{"formula": "W2Mo", "sg": "No. 69", "case": "+0.75% uniaxial strain along [010]", "xc": "r2SCAN", "lattice constant a [Å]": 3.161, "lattice constant b [Å]": 4.509, "lattice constant c [Å]": 13.42, "density [g/cm³]": 16.10, "mean distance to the nearest neighbour [Å]": 2.736, "shortest distance from W to its first shell of neighbours [Å]": 2.736}
{"formula": "PdNi6AgIn4", "sg": "No. 25", "case": "+2.25% biaxial strain in the (001) plane", "xc": "PBE", "lattice constant a [Å]": 4.532, "lattice constant b [Å]": 5.302, "lattice constant c [Å]": 8.701, "density [g/cm³]": 8.147, "mean distance to the nearest neighbour [Å]": 2.572, "shortest distance from In to its first shell of neighbours [Å]": 2.562}
{"formula": "19H-SiC", "sg": "No. 156", "observed": "volume = 10.34 Å³/atom (diffraction)", "xc": "PBEsol", "volume [Å³ per atom]": 10.4}
{"formula": "Li2Co3TaO8", "sg": "R-3m", "case": "+2% uniaxial strain along [0001], other dimensions held", "xc": "PBEsol", "hole mass (harmonic mean over directions) [m_e]": 2.471, "energy relative to the unstrained cell [meV/atom]": 2.549, "uniaxial stress, positive in tension [GPa]": 4.786}
{"formula": "Ta3WVC5", "sg": "No. 44", "case": "+2% biaxial strain in the (001) plane", "xc": "MACE-MPA-0 (machine-learned potential)", "volume [Å³ per atom]": 10.9}
{"formula": "bcc Cr", "observed": "shear modulus = 115 GPa (293 K, isotropic aggregate), Young's modulus = 279 GPa (300 K, bulk), C11 = 350 GPa (single crystal, 293 K), C12 = 67.8 GPa (single crystal, 300 K)", "xc": "PBEsol", "density of states within about 0.2 eV of the Fermi level [states/eV per atom]": 0.688, "mean Fermi velocity [10⁵ m/s]": 5.404, "shear modulus (Hill average) [GPa]": 133.2, "Young's modulus (Hill average) [GPa]": 345.6, "elastic constant C11 [GPa]": 540.6, "elastic constant C12 [GPa]": 156.9}
{"formula": "InAlPSb", "sg": "No. 25", "case": "+2% biaxial strain in the (001) plane", "xc": "GW (G0W0 from PBE)", "theoretical band gap [eV]": 0.66}
{"formula": "purple plague (AuAl2)", "sg": "No. 225", "case": "on the lattice of AuGa2", "observed": "unstrained AuAl2 (CaF2 type, Fm-3m): Debye temperature = 297 K (calorimetric, from 1.4-4.2 K heat capacity, low-temperature calorimetry)", "xc": "PBEsol", "elastic constant C44 [GPa]": 50.17, "Poisson's ratio (Hill average)": 0.313, "longitudinal speed of sound in a polycrystal [km/s]": 4.444, "transverse speed of sound in a polycrystal [km/s]": 2.319, "elastic Debye temperature [K]": 289.9}
{"formula": "beta-FeB", "case": "-1% biaxial strain in the (001) plane", "observed": "unstrained FeB (Pnma): volume = 8.23 Å³/atom (300 K, diffraction)", "xc": "PET-OMat-S (machine-learned potential)", "volume [Å³ per atom]": 7.9}
{"formula": "Tl2TeCl6", "sg": "No. 225", "xc": "PBEsol", "theoretical band gap [eV]": 2.19}
{"formula": "IrNiGeSi", "sg": "Pmn21", "xc": "PET-OMat-S (machine-learned potential)", "energy of formation [eV per atom]": -0.47}
{"formula": "cristobalite-type BPO4", "case": "-0.5% uniaxial strain along [100]", "xc": "GW (G0W0 from PBEsol)", "theoretical smallest direct gap [eV]": 10.88}
{"formula": "MgLa2TiO6", "sg": "P21/c", "observed": "volume = 12.10 Å³/atom (diffraction)", "xc": "CHGNet 0.3.0 (machine-learned potential)", "volume [Å³ per atom]": 12.5}
{"formula": "Mg2FeGaO5", "sg": "No. 46", "xc": "PBE+U", "volume [Å³ per atom]": 10.8}
{"formula": "Ga3AlN4", "sg": "No. 6", "case": "Pm order with 38% unlike pairs", "xc": "SevenNet-0 (machine-learned potential)", "volume [Å³ per atom]": 11.4}
{"formula": "SnHfO2S", "sg": "No. 123", "xc": "GLLB-SC", "mean electron mass [electron masses]": 0.17}